Calculated properties

C4 Cr1 Ta1 V2 (#12); DFT (PBEsol); density ρ: 8.537 g/cm³; mean nearest-neighbour distance: 2.039 Å; lattice parameter along the a axis: 9.811 Å; b lattice parameter: 2.990 Å; c lattice constant: 5.152 Å; β angle of the conventional unit cell: 99.78 degrees
alpha-GeSe; rev-vdW-DF2; density ρ: 5.336 g/cm³; mean nearest-neighbour distance: 2.584 Å; lattice parameter along the a axis: 11.07 Å; b lattice parameter: 3.897 Å; c lattice constant: 4.373 Å; shortest distance between germanium and a neighbouring atom: 2.584 Å; vs expt.: density = 5.529 g/cm³ (orthorhombic), a = 10.84 Å (orthorhombic layered alpha phase, powder, Pnma setting, X-ray diffraction reference card, on the paper's own axes)
Ca1 Cu1 Se2 (#123); DFT (PBEsol); density ρ: 4.903 g/cm³; mean nearest-neighbour distance: 2.567 Å; lattice parameter along the a axis: 4.794 Å; c lattice constant: 3.855 Å; average of the 2 shortest interatomic distances from the Se site: 2.397 Å
ordered In0.5Al0.5Sb (#160); DFT (PBE); density ρ: 4.816 g/cm³; mean nearest-neighbour distance: 2.740 Å; lattice parameter along the a axis: 4.545 Å; c lattice constant: 22.29 Å; average of the 4 shortest interatomic distances from the In site: 2.834 Å